Within r²SCAN, Ta2SiO6 (No. 136) is found to have a magnetic moment of 0.00 μB/atom.
CsTi3Bi5 (P6/mmm) was studied in PBEsol, where its square-wire resistivity ρ (w = 8 nm, T = 300 K) equals 27.9 μΩ-cm.
Within r2SCAN+rVV10, KVCl6 (No. 15) is found to have an average volume per atom of 23.9 Å³ per atom.
Within HSE06, ilmenite-type ZnSnO3 (No. 148) is found to have a calculated minimum vertical gap between the valence and conduction bands of 3.48 eV. Experimentally, it has a band gap of 3.7 eV (powder, optical absorption).